Calculated properties

In experiments on SrCl2 (Fm-3m) at ambient pressure, the band gap is 7.5 eV. fluorite-type SrCl2 (Fm-3m) (at 3 GPa) was studied in revPBE+D3, where its computed band gap equals 5.87 eV.
Mg4Ni3AgSb4 (P-43m) was studied in PET-OMAD-S (machine-learned potential), where its transverse speed of sound in a polycrystal equals 2.529 km/s and its elastic Debye temperature equals 313.8 K.
Within PBEsol, YGaN$_2$ (P3m1, trigonal) ((0001) biaxial strain, ε$_∥$ = -3%, ε$_⊥$ = 0) is found to have a computed band gap of 1.11 eV.
Nb$_2$IrCu (Pmm2, orthorhombic) (with the lattice vectors of Mo$_2$IrCu) was studied in RPBE, where its density of states within about 0.2 eV of the Fermi level equals 0.753 states/eV per atom and its mean Fermi velocity equals 3.742 10⁵ m/s.
Within PBEsol, Ta$_2$VN$_3$ (P$\bar{6}$m2, hexagonal) is found to have a density of states within about 0.2 eV of the Fermi level of 0.078 states/eV per atom, a shear modulus (Hill average) of 254.2 GPa, a Young's modulus (Hill average) of 615.1 GPa, an elastic constant C11 of 655.9 GPa, an elastic constant C12 of 201.7 GPa and an elastic constant C13 of 151.1 GPa.
CaZn$_2$P$_2$ (P$\bar{3}$m1, trigonal) was studied in r²SCAN, where its hole mass (harmonic mean over directions) equals 0.242 m_e.
Within PBEsol, rock-salt BaTe (Fm$\bar{3}$m, cubic) (ε_[001] = +0.75%, uniaxial) (remark: without LO-TO splitting) is found to have a highest zone-center phonon frequency of 96 cm-1.
Experiment gives TiO2 (P42/mnm) a Poisson's ratio of 0.28 (296 K, purity 99.6%, sample density 4.01 g/cm3). Experiment gives TiO2 (phase not stated) a transverse speed of sound of 5.13 km/s (298 K) and a Debye temperature of 760 K (calorimetric, low-temperature limit). Experiment gives TiO2 (rutile, P42/mnm) a longitudinal speed of sound of 9.262 km/s (single crystal, 298 K, Hill average from single-crystal constants, ultrasonic pulse). anatase TiO$_2$ (I4$_1$/amd, tetragonal) was studied in PET-OMAD-S (machine-learned potential), where its elastic constant C44 equals 38.41 GPa, its Poisson's ratio (Hill average) equals 0.370, its longitudinal speed of sound in a polycrystal equals 8.191 km/s, its transverse speed of sound in a polycrystal equals 3.716 km/s and its elastic Debye temperature equals 556.0 K.
Measurements on TiPdGe (P-62m) find a volume of 15.52 Å³/atom (293 K, diffraction). Within r2SCAN+rVV10, half-Heusler TiPdGe is found to have a volume of 17.2 Å³/atom.
Within PBEsol, half-Heusler TiNiGe (F$\bar{4}$3m, cubic) (under 12 GPa pressure) (remark: without LO-TO splitting) is found to have a highest zone-center phonon frequency of 322 cm-1.
When unstrained SrSe (Fm-3m) is measured, the volume is 30.23 Å³/atom (diffraction). Within PET-OMat-S (machine-learned potential), rock-salt SrSe (Fm-3m) (-1.5% biaxial strain in the (001) plane) is found to have a volume of 30.5 Å³/atom.
CdTe (biaxial ε$_∥$ = +1.5%, (001) plane) was studied in revPBE+D3(BJ), where its energy relative to the unstrained cell equals 1.544 meV/atom and its mean in-plane stress, positive in tension equals 0.483 GPa.
Within r²SCAN, delta-WC is found to have a resistivity times mean free path, ρλ (along c) of 32.04 10⁻¹⁶ Ω m².
hcp Zn (P6$_3$/mmc, hexagonal) was studied in PBE, where its lowest optical phonon at the zone centre (negative if imaginary) equals 70.23 cm⁻¹.
When TiRu (Pm-3m) at ambient pressure is measured, the volume is 14.47 Å³/atom (diffraction). Within PBEsol, B2 TiRu (Pm$\bar{3}$m, cubic) (under 9 GPa pressure) is found to have a volume of 13.6 Å³/atom.
Within PBEsol, AlB2-type HfB$_2$ (P6/mmm, hexagonal) (under 5 GPa pressure) is found to have a resistivity times mean free path, ρλ (along c) of 23.32 10⁻¹⁶ Ω m².